With r²SCAN, we obtain for Nb2Mo2O11 in P21/c a cell volume per atom of 14.1 A^3/atom. Calculations on V4Mg2B9 in No. 164 with r²SCAN yield a cell volume per atom of 9.2 A^3/atom. Calculations on AlCuSc2 in No. 225 with r²SCAN yield a cell volume per atom of 18.5 A^3/atom. Calculations on LiTiPt2 in Fm-3m with GGA-PBEsol yield a cell volume per atom of 14.1 A^3/atom. With r²SCAN, we obtain for Ir3Cu2Ga7 in R3m (no spin) a cell volume per atom of 15.2 A^3/atom. With r2SCANh, we obtain for BeZn4Ca15O20 in No. 1 a cell volume per atom of 12.9 A^3/atom. Calculations on BSF in No. 158 with optB86b-vdW yield a cell volume per atom of 14.3 A^3/atom. With r2SCAN+rVV10, we obtain for MgCuF6 in No. 2 a cell volume per atom of 10.9 A^3/atom. Calculations on Ni16Pt16Ge6Si24BAs in P1 with r²SCAN yield a cell volume per atom of 13.8 A^3/atom. With r2SCAN+rVV10, we obtain for Ag15CuPt8 in No. 8 a cell volume per atom of 16.0 A^3/atom. With r²SCAN, we obtain for ZrCs2Te3O12 in No. 166 a cell volume per atom of 15.4 A^3/atom. With r²SCAN, we obtain for WNiN2 in No. 194 a cell volume per atom of 9.5 A^3/atom. With r2SCAN+rVV10, we obtain for KGe4Nb16Te16 in P4/m a cell volume per atom of 28.9 A^3/atom. With r2SCAN+rVV10, we obtain for Nb20Cs4S41 in No. 160 a cell volume per atom of 25.7 A^3/atom. Calculations on Lu5Ge3 in No. 62 with r²SCAN yield a cell volume per atom of 23.3 A^3/atom. Measurements on Ba5Ta4O15 (P-3m1) find a volume of 14.29 Å³/atom (298 K, diffraction). Calculations on Ba5Ta4O15 in P-3m1 with r²SCAN yield a cell volume per atom of 14.4 A^3/atom.